Simulation summary

1. BaMnO3 (space group P63mc), on the r2SCAN+U structure: HISS computed band gap 4.56 eV
2. zero-dimensional perovskite tetracesium lead hexabromide (space group R-3c): r2SCANh computed band gap 4.86 eV; vs experiment: optical gap 3.9 eV (Pb2+ A-band transition energy)
3. cubic potassium tantalum oxide: r2SCAN+D4 computed band gap 2.63 eV; vs experiment: band gap 3.5 eV (perovskite, approximate)
4. wurtzite GaN (space group P63mc): revPBE computed band gap 1.63 eV; vs experiment: band gap 3.4 eV (wurtzite, optical)
5. alpha-tungsten(VI) chloride: r2SCAN0 computed band gap 3.66 eV
6. wurtzite-stannite Cu2MgSiS4: optB88-vdW computed band gap 1.65 eV; vs experiment: band gap 3.2 eV (powder, UV/Vis/NIR diffuse reflectance)
7. hexagonal yttrium manganate (space group P63cm): B3LYP computed band gap 2.88 eV; vs experiment: optical gap 1.28 eV (hexagonal, single crystal, 298 K, absorption edge)
8. α-K2Hg3Sn2S8: HSE06, corrected for spin-orbit coupling computed band gap 2.41 eV; vs experiment: band gap 2.39 eV (α, orthorhombic)
9. CsGdZnTe3 (space group Cmcm): B3LYP computed band gap 2.65 eV; vs experiment: band gap 2.12 eV (orthorhombic, approximate)
10. zinc aluminate spinel: PBE computed band gap 3.86 eV
11. NaCl-type thulium monoarsenide: r2SCANh (remark: 4f levels left out) computed band gap 0.00 eV
12. 2H-stannic sulfide, on the r2SCAN+rVV10 structure: HSE06 with spin-orbit coupling computed band gap 2.32 eV; vs experiment: band gap 2.28 eV (single crystal, XPS and inverse photoemission)
13. Ta2NiS5 (space group Cmcm): PBEsol computed band gap 0.00 eV; vs experiment: band gap 0.3 eV (single crystal, 15 K, electronic Raman scattering)
14. Hg3AsS4Br (space group P63mc): HSE06+D3 computed band gap 2.31 eV; vs experiment: band gap 2.43 eV (optical absorption)
15. BiTeI (bismuth tellurium iodide) (space group P3m1): MS2 computed band gap 1.44 eV; vs experiment: band gap 0.38 eV
16. Nd3Ga3Ge2O10S3 (space group P-62c): HSE06+D3 (remark: 4f levels left out) computed band gap 4.70 eV